[BLYP] CaZn5O6 (Cm, #8): calculated smallest direct gap = 1.362 eV
[PBE0@PBE] SnO2 (C2, #5), +2% equibiaxial strain in (001), other strain components zero: calculated smallest direct gap = 4.691 eV; vs observed: unstrained SnO2 (rutile, P42/mnm): band gap = 3.8 eV (powder, UV-vis-NIR diffuse reflectance)
[WC] BaCaSn2O6 (Fm-3m), on the lattice of BaCaTi2O6: calculated smallest direct gap = 2.534 eV
[HSE06@PBE] ordered Mg0.5Zn0.5Se (R3m, #160): calculated smallest direct gap = 2.770 eV